Calculated properties

| crystal | space group | functional | result | measured |
|---|---|---|---|---|
| ordered In0.25Al0.75P | #215 | HSE | theoretical minimum vertical gap between the valence and conduction bands 2.40 eV; theoretical E_gap with SO coupling 2.36 eV; crystallographic density Dx 3.06 g cm⁻³; energy relative to competing phases 13 meV per atom | - |
| Ag2ZnSiS4 | I-4 | HSE | theoretical minimum vertical gap between the valence and conduction bands 2.98 eV | Ag2ZnSiS4 (monoclinic, Pc): band gap 3.28 eV (direct) |
| ordered Cd0.5Zn0.5Se | #115 | HSE | theoretical minimum vertical gap between the valence and conduction bands 1.80 eV | Cd0.5Zn0.5Se (alloy, F-43m): band gap 2.1 eV (experimental value quoted from Adachi's 2009 compilation) |
| CuGaTeS | #9 | HSE | theoretical minimum vertical gap between the valence and conduction bands 1.69 eV | - |
| AgPtO2 | #10 | HSE | theoretical minimum vertical gap between the valence and conduction bands 2.18 eV; crystallographic density Dx 10.29 g cm⁻³ | - |
| RbCuHfSe3 | #11 | HSE | theoretical minimum vertical gap between the valence and conduction bands 1.26 eV; crystallographic density Dx 5.88 g cm⁻³; energy relative to competing phases -59 meV per atom | RbCuHfSe3 (Cmcm): band gap 1.2 eV (powder, diffuse reflectance) |
| SrThN2 | #166 | HSE | theoretical minimum vertical gap between the valence and conduction bands 1.90 eV | - |
| CdBe2Te3 | #9 | HSE | theoretical minimum vertical gap between the valence and conduction bands 2.98 eV; crystallographic density Dx 5.46 g cm⁻³; energy relative to competing phases 40 meV per atom | - |
| ordered Mg0.75Hg0.25O | #8 | HSE | theoretical minimum vertical gap between the valence and conduction bands 2.21 eV | - |
| zinc germanate | #62 | HSE | theoretical minimum vertical gap between the valence and conduction bands 4.03 eV; crystallographic density Dx 4.74 g cm⁻³; energy relative to competing phases 28 meV per atom | Zn2GeO4 (hexagonal, R-3): density 4.82 g/cm³; Zn2GeO4 (willemite, R-3): band gap 4.6 eV |
| BeSnP2 | #122 | HSE | theoretical minimum vertical gap between the valence and conduction bands 1.77 eV | - |
| PbAl2S4 | #97 | HSE | theoretical minimum vertical gap between the valence and conduction bands 3.22 eV | - |